DFT results

r²SCANh gives dhcp La (P63/mmc) a net magnetization of 0.00 μ_B/atom. PBE0 predicts that Mn$_{2}$BiO$_{5}$ (Pbam) (remark: in its own antiferromagnetic order) has a net magnetization of 0.00 μ_B/atom. DFT-r2SCAN gives Rh$_{2}$Si (Pnma) a net magnetization of 0.00 μ_B/atom. r²SCAN0 predicts that K2Mn(SO4)2·2H2O (P-1) (remark: in its own antiferromagnetic order) has a net magnetization of 0.00 μ_B/atom. HSE06+D3 predicts that B2 TiCo (Pm-3m) has a net magnetization of 0.43 μ_B/atom. vdW-DF3-opt2 predicts that K3GdF6 (P21/c) has a net magnetization of 0.70 μ_B/atom. PBE0 gives nickel(II) sulfate (NiSO$_{4}$) (Cmcm) (remark: in its own antiferromagnetic order) a net magnetization of 0.00 μ_B/atom. B3LYP gives orthorhombic iron ditelluride a net magnetization of 0.00 μ_B/atom. AM05 gives mercury chromium sulfide (HgCr$_{2}$S$_{4}$) (Fd-3m) a net magnetization of 0.85 μ_B/atom. Measurements on it find a saturation moment per atom of 0.78 μB (spinel, in a saturating field, metamagnetic, spiral order in zero field). r²SCANh gives face-centered cubic platinum a net magnetization of 0.53 μ_B/atom. DFT-PBEsol gives theta-Al$_{13}$Fe$_{4}$ a net magnetization of 0.00 μ_B/atom. r²SCAN+D3 gives FeLa$_{4}$Sb$_{2}$Se$_{10}$ (Pbcm) (remark: D3 may have made this false; in its own antiferromagnetic order) a net magnetization of 0.00 μ_B/atom. HSEsol predicts that Pd2HfGa (Fm-3m) has a net magnetization of 0.00 μ_B/atom. rev-vdW-DF2 predicts that ytterbium orthovanadate (YbVO$_{4}$) (I4$_{1}$/amd) has a net magnetization of 0.17 μ_B/atom. revPBE predicts that brunogeierite (iron orthogermanate) has a net magnetization of 1.14 μ_B/atom. PBE+D3 gives rhombohedral titanium trifluoride (R-3c) a net magnetization of 0.25 μ_B/atom. rev-vdW-DF2 gives Co$_{3}$CeB$_{2}$ (P6/mmm) a net magnetization of 0.00 μ_B/atom. BLYP predicts that calcite-type iron borate (remark: in its own antiferromagnetic order) has a net magnetization of 0.00 μ_B/atom. vdW-DF2 gives red bronze Mo$_{3}$KO$_{9}$ a net magnetization of 0.00 μ_B/atom. B3LYP gives D88 pentatitanium trisilicide a net magnetization of 0.00 μ_B/atom. HSEsol gives andradite garnet Fe$_{2}$Ca$_{3}$Si$_{3}$O$_{12}$ (remark: in its own antiferromagnetic order) a net magnetization of 0.00 μ_B/atom. vdW-DF-cx gives C15 ZrV2 (Fd-3m) a net magnetization of 0.00 μ_B/atom. DFT-PBE predicts that In$_{3}$Gd (Pm-3m) (remark: in its own antiferromagnetic order) has a net magnetization of 0.00 μ_B/atom. DFT-PBEsol gives Eu3In2P4 (Pnnm) a net magnetization of 2.32 μ_B/atom. SCAN predicts that Ca2CuO3 (Immm) (remark: in its own antiferromagnetic order) has a net magnetization of 0.00 μ_B/atom. DFT-PBE predicts that EuMg2Sb2 (P-3m1) has a net magnetization of 1.40 μ_B/atom. Experiment gives it a saturation moment per atom of 1.4 μB (trigonal CaAl2Si2-type, single crystal, in a saturating field, 1.8 K, isothermal magnetization up to 5.5 T). vdW-DF3-opt2 gives L21 InHfPd$_{2}$ a net magnetization of 0.00 μ_B/atom. r²SCAN+D4 predicts that gadolinium dicarbide (GdC$_{2}$) (I4/mmm) (remark: in its own antiferromagnetic order) has a net magnetization of 0.00 μ_B/atom. revPBE+D3 gives chromium(II) chloride (CrCl$_{2}$) (Pnnm) (remark: D3 may have made this false; in its own antiferromagnetic order) a net magnetization of 0.00 μ_B/atom. DFT-PBEsol predicts that HgGdCsSe$_{3}$ (Cmcm) (remark: in its own antiferromagnetic order) has a net magnetization of 0.00 μ_B/atom. rev-vdW-DF2 gives ilmenite cobalt(II) titanate (remark: in its own antiferromagnetic order) a net magnetization of 0.00 μ_B/atom. r²SCAN+U predicts that Sr3Cr2O8 (R-3m) has a net magnetization of 0.15 μ_B/atom. Measurements on Sr3Cr2O8 (monoclinic, orbitally ordered, C2/c) find a saturation moment per atom of 0.1515 μB (single crystal, in a saturating field, 1.5 K, pulsed high-field magnetisation).